{"formula": "monoclinic ZnGa2S2Se2", "sg": "C2, No. 5", "xc": "SevenNet-l3i5 (machine-learned potential)", "remark": "without LO-TO splitting", "ω_max(Γ) [1/cm]": 319}
{"formula": "C", "case": "sheet, +1% uniaxial strain in its plane, at right angles to a shortest lattice vector", "xc": "AM05", "remark": "without LO-TO splitting", "ω_max(Γ) [1/cm]": 1576}
{"formula": "AuPdIn", "sg": "P63/mmc", "xc": "SevenNet-0 (machine-learned potential)", "remark": "without LO-TO splitting", "ω_max(Γ) [1/cm]": 149}
{"formula": "rhombohedral GeS", "sg": "R3m, No. 160", "xc": "AM05", "remark": "without LO-TO splitting", "ω_max(Γ) [1/cm]": 173}
{"formula": "hexagonal Al3V3As8", "sg": "P-6, No. 174", "xc": "MACE-MPA-0 (machine-learned potential)", "remark": "without LO-TO splitting", "ω_max(Γ) [1/cm]": 340}
{"formula": "monoclinic C7Sn", "sg": "Cm, No. 8", "xc": "GGA-PBEsol", "remark": "without LO-TO splitting", "ω_max(Γ) [1/cm]": 1457}
{"formula": "cubic perovskite LaAlO3", "case": "+3% biaxial strain in the (111) plane", "xc": "PET-MAD-S 1.6 (machine-learned potential)", "remark": "without LO-TO splitting", "ω_max(Γ) [1/cm]": 603}
{"formula": "tetragonal Ca2ZrSnO6", "sg": "P4/mmm, No. 123", "xc": "rigid-ion Morse (force field)", "remark": "without LO-TO splitting", "ω_max(Γ) [1/cm]": 985}
{"formula": "cubic Li2AuSb", "sg": "F-43m, No. 216", "xc": "PET-MAD-S 1.6 (machine-learned potential)", "remark": "without LO-TO splitting", "ω_max(Γ) [1/cm]": 303}
{"formula": "2H-CuInO2", "sg": "P63/mmc", "case": "+0.8% biaxial strain in the (11-20) plane", "xc": "GGA-PBE", "remark": "without LO-TO splitting", "ω_max(Γ) [1/cm]": 661, "expt.": "unstrained CuInO2 (3-layer polytype, R-3m): highest zone-centre phonon = 678 cm⁻¹ (powder, Raman)"}
{"formula": "trigonal MgZnTe2", "sg": "P3m1, No. 156", "xc": "MACE-MPA-0+D3(BJ) (machine-learned potential)", "remark": "without LO-TO splitting", "ω_max(Γ) [1/cm]": 257}
{"formula": "3C-SiC", "sg": "F-43m, No. 216", "case": "-2.4% uniaxial strain along [001]", "xc": "MACE-MPA-0 (machine-learned potential)", "remark": "without LO-TO splitting", "ω_max(Γ) [1/cm]": 751, "expt.": "unstrained SiC (3C (zinc blende), F-43m): highest zone-centre phonon = 797.5 cm⁻¹ (292 K, FTIR reflectance)"}